formula	symmetry	system	method	remark	maximum zone-center phonon frequency (no LO-TO splitting) [cm-1]	lab value
Ca2 O7 V2	C2/m, No. 12	-	PET-OMat-S (machine-learned potential)	without LO-TO splitting	898	-
Ca1 O4 Zn3	P-43m, No. 215	-	DFT-PBEsol	without LO-TO splitting	509	-
Al6 Ca1 Pd1	P4/mmm, No. 123	-0.8% equibiaxial strain in (001)	DFT-PBEsol	without LO-TO splitting	401	-
SrPbCdO2ICl	Cm	on the lattice of CaPbCdO2ICl	DFT-PBEsol	without LO-TO splitting	489	-
S5 Sn1 Sr4	R-3m, No. 166	-	PBEsol0	without LO-TO splitting	285	-
Ga1 N4 Sc1 Y2	Pmmm, No. 47	-	DFT-PBEsol	without LO-TO splitting	629	-
N5 Nb4	I4/m, No. 87	-1.6% equibiaxial strain in (001)	DFT-r2SCAN	without LO-TO splitting	692	-
Hf1 Pd1 Pt1 Zn1	F-43m, No. 216	-	DFT-PBEsol	without LO-TO splitting	155	-
Be1 Se4 Zn3	Pm, No. 6	+0.8% equibiaxial strain in (010)	DFT-PBEsol	without LO-TO splitting	468	-
h-GaTe	-	uniaxial strain ∥ [1-100]: +2.4%, transverse dimensions constant	HSE06+D3	without LO-TO splitting	284	GaTe (P63/mmc): highest zone-centre phonon 287 cm⁻¹ (by Raman spectroscopy, on a film)
CdGa2SnAs4	I-42m	-	PET-MAD-S 1.6 (machine-learned potential)	without LO-TO splitting	240	-
Sb1 Ta1 Ti2	P4/mmm, No. 123	-	DFT-PBEsol	without LO-TO splitting	256	-
BaPdPbSi2	I4mm	on the lattice of BaPdGeSi2	DFT-HSE06	without LO-TO splitting	334	-
Ac1 Rb2 S4 Y1	P2/m, No. 10	in the Rb2AcYSe4 lattice	DFT-PBEsol	without LO-TO splitting	239	-
Cu1 Ga1 La1 Ni1	R3m, No. 160	-	HSE03	without LO-TO splitting	217	-
B2 Ni1 Ti2	Cmmm, No. 65	-	DFT-r2SCAN	without LO-TO splitting	837	-